Computed values

According to PET-OMAD-S (machine-learned potential), AgHg$_{2}$GaS$_{4}$ (Pmn2$_{1}$) has a bulk modulus B$_{0}$ of 62 GPa.
According to PET-OMat-S (machine-learned potential), Si3P4 (P63/m) has a bulk modulus B$_{0}$ of 76 GPa.
According to MACE-MPA-0 (machine-learned potential), rock-salt scandium monosulphide has a bulk modulus B$_{0}$ of 105 GPa.
According to PBEsol, Sc$_{2}$Zr$_{2}$O$_{7}$ (Fd-3m) has a bulk modulus B$_{0}$ of 175 GPa.
According to SevenNet-0 (machine-learned potential), Ta$_{3}$V$_{7}$Ge$_{6}$ (P-62m) has a bulk modulus B$_{0}$ of 177 GPa.
At the PBEsol level, B1 indium mononitride shows a bulk modulus B$_{0}$ of 179 GPa. In experiments on InN (Fm-3m), the bulk modulus is 170 GPa.
According to PET-OMat-S (machine-learned potential), ErReAg4 (F-43m) has a bulk modulus B$_{0}$ of 101 GPa.
According to PET-OMat-S (machine-learned potential), InGa$_{2}$Sb$_{3}$ (I-4m2) has a bulk modulus B$_{0}$ of 40 GPa.
According to TPSS, ordered Ge$_{0.5}$Si$_{0.5}$O$_{2}$ (Cmmm) has a bulk modulus B$_{0}$ of 265 GPa.
At the PBE level, CdS (P63mc) (on the lattice of CdSe) shows a bulk modulus B$_{0}$ of 27 GPa. In the lab, unstrained CdS (hexagonal, P63mc) shows a bulk modulus of 59 GPa (polycrystal, 293 K).
At the PET-OMat-S (machine-learned potential) level, ZrMn6Al3As3 (P-6m2) shows a bulk modulus B$_{0}$ of 137 GPa.
According to rVV10, SiP (C2/m) (on the lattice of GeP) has a bulk modulus B$_{0}$ of 29 GPa.
At the LDA level, B2 CuZn shows a bulk modulus B$_{0}$ of 151 GPa. Measurements on CuZn (Pm-3m) find a bulk modulus of 116.2 GPa (from measured elastic constants).
According to PET-OMat-S (machine-learned potential), ordered GeS<sub>0.25</sub>Se<sub>0.25</sub>Te<sub>0.5</sub> (No. 10) has a bulk modulus B$_{0}$ of 49 GPa.
According to PET-OMAD-S (machine-learned potential), CuAu-ordered copper indium disulfide has a bulk modulus B$_{0}$ of 73 GPa. As measured, CuInS2 (I-42d) has a bulk modulus of 75 GPa.
At the rSCAN level, rock-salt ZrN (Fm-3m) shows a bulk modulus B$_{0}$ of 266 GPa. Measurements on it find a bulk modulus of 248 GPa.
At the PET-MAD-S 1.6+D3(BJ) (machine-learned potential) level, Al$_{3}$PAs$_{2}$ (Cc) shows a bulk modulus B$_{0}$ of 73 GPa.
According to PET-OMat-S (machine-learned potential), hexagonal close-packed titanium has a bulk modulus B$_{0}$ of 108 GPa. When it is measured, the bulk modulus is 105.1 GPa (isothermal).
At the MACE-MPA-0+D3(BJ) (machine-learned potential) level, TlSbO$_{2}$ (P4mm) shows a bulk modulus B$_{0}$ of 22 GPa.
At the RPBE level, CdBeSSe (P3m1) shows a bulk modulus B$_{0}$ of 56 GPa.
According to EAM (force field), FePtCo$_{6}$ (P4/mmm) has a bulk modulus B$_{0}$ of 175 GPa.
According to r2SCAN, Na₂ThF₆ (P-62m) has a bulk modulus B$_{0}$ of 60 GPa.
According to r2SCAN, KLaSn$_{2}$O$_{6}$ (Fm-3m) has a bulk modulus B$_{0}$ of 173 GPa.
According to PBE, AuInAl (F-43m) has a bulk modulus B$_{0}$ of 78 GPa.
According to PBE+D3(BJ), Mg$_{2}$PCl (R3m) has a bulk modulus B$_{0}$ of 34 GPa.
According to r2SCAN, B2 NiGa (remark: doubtful) has a bulk modulus B$_{0}$ of 176 GPa.
According to PET-OMat-S (machine-learned potential), RuCo$_{4}$Ni$_{2}$ (Cm) has a bulk modulus B$_{0}$ of 177 GPa.
According to PET-OMAD-S (machine-learned potential), NaMo$_{3}$O$_{9}$ (P6/mmm) has a bulk modulus B$_{0}$ of 165 GPa.
At the PET-MAD-S 1.6 (machine-learned potential) level, ordered Nb$_{0.4}$Ta$_{0.6}$ (I4/mmm) shows a bulk modulus B$_{0}$ of 122 GPa.
According to PBE, MgInAlO$_{4}$ (R3m) has a bulk modulus B$_{0}$ of 155 GPa.
According to PET-MAD-S 1.6 (machine-learned potential), SrAgSeBr (P4/nmm) has a bulk modulus B$_{0}$ of 36 GPa.
According to PET-OMat-S (machine-learned potential), TaRuCoAl (P4mm) has a bulk modulus B$_{0}$ of 200 GPa.